{"formula": "W3AlC2", "sg": "P63/mmc", "xc": "PBEsol", "lattice constant a [Å]": 3.035, "lattice constant c [Å]": 18.54, "density [g/cm³]": 13.53, "mean distance to the nearest neighbour [Å]": 2.229, "shortest distance from C to its first shell of neighbours [Å]": 2.097, "longest distance from C to its first shell of neighbours [Å]": 2.177}
{"formula": "HfZrS₂Se₂", "sg": "P-3m1, No. 164", "case": "+2% (0001) biaxial strain", "xc": "PBE+D3(BJ)", "lattice constant a [Å]": 3.741, "lattice constant c [Å]": 11.72, "density [g/cm³]": 5.752, "mean distance to the nearest neighbour [Å]": 2.626, "shortest distance from S to its first shell of neighbours [Å]": 2.567, "longest distance from S to its first shell of neighbours [Å]": 2.567}
{"formula": "InFeO₃", "sg": "R32, No. 155", "case": "+1.5% [0001] uniaxial strain", "xc": "PBE", "lattice constant a [Å]": 5.320, "lattice constant c [Å]": 14.49, "density [g/cm³]": 6.136, "mean distance to the nearest neighbour [Å]": 2.051, "shortest distance from Fe to its first shell of neighbours [Å]": 1.992, "longest distance from Fe to its first shell of neighbours [Å]": 2.153}
{"formula": "C40 TaSi₂", "case": "-1.5% [1-100] uniaxial strain", "xc": "r²SCAN", "lattice constant a [Å]": 4.732, "lattice constant c [Å]": 6.570, "density [g/cm³]": 9.190, "mean distance to the nearest neighbour [Å]": 2.566, "shortest distance from Ta to its first shell of neighbours [Å]": 2.600, "longest distance from Ta to its first shell of neighbours [Å]": 2.825, "lab value": "unstrained TaSi2 (P6222): a = 4.77, c = 6.55 Å, density 9.2 g/cm³"}
{"formula": "RhIr₃O₈", "sg": "P2/m, No. 10", "xc": "PBE", "lattice constant a [Å]": 4.533, "lattice constant b [Å]": 3.163, "lattice constant c [Å]": 9.057, "density [g/cm³]": 10.33, "mean distance to the nearest neighbour [Å]": 1.969, "β of the conventional cell [°]": 90.28}
{"formula": "TiNbN₂", "sg": "P3m1, No. 156", "xc": "LDA", "lattice constant a [Å]": 3.145, "lattice constant c [Å]": 5.653, "density [g/cm³]": 5.787, "mean distance to the nearest neighbour [Å]": 1.945}
{"formula": "MnP-type FeP", "sg": "Pnma, No. 62", "xc": "PBEsol", "lattice constant a [Å]": 5.122, "lattice constant b [Å]": 3.023, "lattice constant c [Å]": 5.733, "density [g/cm³]": 6.498, "mean distance to the nearest neighbour [Å]": 2.215, "shortest distance from Fe to its first shell of neighbours [Å]": 2.215, "lab value": "a = 5.197, b = 3.099, c = 5.794 Å (orthorhombic MnP-type, 300 K, Pnma setting, diffraction, on the paper's own axes), density 6.07 g/cm³ (orthorhombic)"}
{"formula": "InGaSSe", "sg": "P3m1", "case": "+3.6% biaxial strain in the (0001) plane", "xc": "PBE+D3(BJ)", "lattice constant a [Å]": 3.948, "lattice constant c [Å]": 15.62, "density [g/cm³]": 4.656, "mean distance to the nearest neighbour [Å]": 2.542, "shortest distance from In to its first shell of neighbours [Å]": 2.549, "longest distance from In to its first shell of neighbours [Å]": 2.638}